First-principles data

In experiments on RbBr (Fm-3m), the optical gap is 6.6 eV (lowest absorption peak).
Q: What does DFT (r2SCAN) give for rock-salt RbBr?
A: The calculated band gap E_g is 4.9 eV.

Q: What does DD-RSH-CAM with spin-orbit coupling give for LaSbS3 [P212121]?
A: The calculated band gap E_g is 2.1 eV.

Task: estimate the hybrid DFT (HSE06) result for KTb2CuS4 [Cmcm] (remark: 4f levels left out).
Answer: calculated band gap E_g 1.9 eV

Q: What does hybrid DFT (HSE06) give for GdInO3 [Ibca]?
A: The calculated band gap E_g is 3.5 eV.

Task: estimate the hybrid DFT (HSE06) result for wolframite-type MnMoO4.
Answer: calculated band gap E_g 2.2 eV

Q: What does B3LYP give for Cd11Pt(CN2)12 [C2/m] (no spin)?
A: The calculated band gap E_g is 3.3 eV.

As measured, Tl3SbS3 (R3m) has a band gap of 1.48 eV (direct).
Task: estimate the hybrid DFT (HSE06) result for Tl3SbS3 [R3m].
Answer: calculated band gap E_g 2.1 eV

Q: What does DFT (r2SCAN) give for Cu2ZnSnSe2S2 [Pmn21]?
A: The calculated band gap E_g is 0.2 eV.

Measurements on CsSc(SeO3)2 (Pnma) find an optical gap of 5.2 eV (298 K, UV-vis diffuse reflectance).
Task: estimate the hybrid DFT (HSE06) result for CsSc(SeO3)2 [P63mc].
Answer: calculated band gap E_g 5.8 eV

Q: What does hybrid DFT (HSE06) give for La3ScO6 [R-3]?
A: The calculated band gap E_g is 5.6 eV.

Task: estimate the r2SCAN+rVV10 result for GeO [P212121].
Answer: calculated band gap E_g 1.0 eV

Q: What does r2SCAN+rVV10 give for Cs8Au8OsI15Br8 [Cm]?
A: The calculated band gap E_g is 0.3 eV.

Q: What does r2SCANh give for SrMg15Se8S8 [Fmm2]?
A: The calculated band gap E_g is 3.8 eV.

Task: estimate the DFT (r2SCAN) result for Zn4TeSe2S [I-42m].
Answer: calculated band gap E_g 1.9 eV

Q: What does r2SCAN+rVV10 give for Sc2CoSn6 [Cmmm]?
A: The calculated band gap E_g is 0.0 eV.

Q: What does DFT (r2SCAN) give for CrB-type LaGa [Cmcm]?
A: The calculated band gap E_g is 0.0 eV.

Q: What does DFT (r2SCAN) give for Li60BiTa11O60 [C2/m]?
A: The calculated band gap E_g is 3.5 eV.

Q: What does DFT (PBEsol) give for Ti5Sn5O14 [P1]?
A: The calculated band gap E_g is 0.6 eV.

In the lab, ErFeO3 (Pnma) shows a band gap of 2.1 eV (nanostructure).
Task: estimate the hybrid DFT (HSE06) result for orthorhombic ErFeO3 (remark: 4f levels left out).
Answer: calculated band gap E_g 3.6 eV

Task: estimate the hybrid DFT (HSE06) result for tetragonal spinel LiZnNbO4 [P4322].
Answer: calculated band gap E_g 4.6 eV

Task: estimate the G0W0 with spin-orbit coupling result for Cd2SnSiAs4 [I-4].
Answer: calculated band gap E_g 0.8 eV

Task: estimate the DFT (r2SCAN) result for Ba4PdTaO8 [Cmmm].
Answer: calculated band gap E_g 0.9 eV

Q: What does hybrid DFT (HSE06) give for huntite-type YGa3(BO3)4?
A: The calculated band gap E_g is 6.8 eV.

Task: estimate the hybrid DFT (HSE06) result for MgZnTi2O6 [R3].
Answer: calculated band gap E_g 5.0 eV